First-principles data

r2SCAN meta-GGA predicts that Ta4Si in #5 has a magnetization M of 0.00 μB/atom.
r2SCAN+rVV10 predicts that InGeTe3 in #162 has a magnetization M of 0.00 μB/atom.
r2SCAN+U predicts that Cu2NiCl6 in C2/m has a magnetization M of 0.00 μB/atom.
r2SCAN meta-GGA predicts that La4Fe5Ru in #12 has a magnetization M of 0.00 μB/atom.
r2SCAN meta-GGA gives Ni4Pd11ZnSe2 in P4/mmm (remark: the magnetic order is undecided) a magnetization M of 0.27 μB/atom.
r2SCAN+rVV10 predicts that TcClF3 in #136 has a magnetization M of 0.00 μB/atom.
r2SCANh gives GaIrWO6 in #102 a magnetization M of 0.00 μB/atom.
r2SCAN meta-GGA predicts that LaAlZrO5 in #2 has a magnetization M of 0.00 μB/atom.
r2SCAN+rVV10 gives rutile TiO2 in #136 a magnetization M of 0.00 μB/atom.
r2SCAN meta-GGA gives Mg6Bi3As in #148 a magnetization M of 0.00 μB/atom.
r2SCAN+U gives MgScTaO5 in #2 a magnetization M of 0.00 μB/atom.
r2SCAN meta-GGA gives ScGeNbO6 in C2/c a magnetization M of 0.00 μB/atom.
r2SCAN meta-GGA predicts that Li2MgHfO4 in #119 has a magnetization M of 0.00 μB/atom.
r2SCAN+U predicts that Cu3NiO4 in #123 has a magnetization M of 0.00 μB/atom.
r2SCAN meta-GGA gives Na14LaTcSi4O20 in #82 a magnetization M of 0.00 μB/atom.
r2SCAN meta-GGA gives Fe3O4 in #166 a magnetization M of 0.57 μB/atom. In experiments on Fe3O4 (Fd-3m), the saturation moment per atom is 0.5804 μB (5 K).
r2SCAN meta-GGA predicts that Ca3Hf2O7 in Cmc21 has a magnetization M of 0.00 μB/atom.
r2SCAN meta-GGA predicts that Sr3GaO2 in #59 has a magnetization M of 0.00 μB/atom.
r2SCAN+rVV10 predicts that Sb2SiS6 in #15 has a magnetization M of 0.00 μB/atom.
r2SCAN+rVV10 gives Hg2Zn3Te5 in #36 a magnetization M of 0.00 μB/atom.
r2SCAN meta-GGA predicts that Cu2PdGeO5 in #194 has a magnetization M of 0.00 μB/atom.
r2SCAN+rVV10 gives CaAuAs in #194 a magnetization M of 0.00 μB/atom.
r2SCAN meta-GGA gives MgGa2GeMo2O10 in #13 a magnetization M of 0.00 μB/atom.
HSE06 hybrid DFT gives orthorhombic FeGaO3 in #33 a magnetization M of 0.00 μB/atom. When it is measured, the saturation moment per atom is 0.09 μB (orthorhombic Pc2_1n, ceramic, 5 K, vibrating sample magnetometry).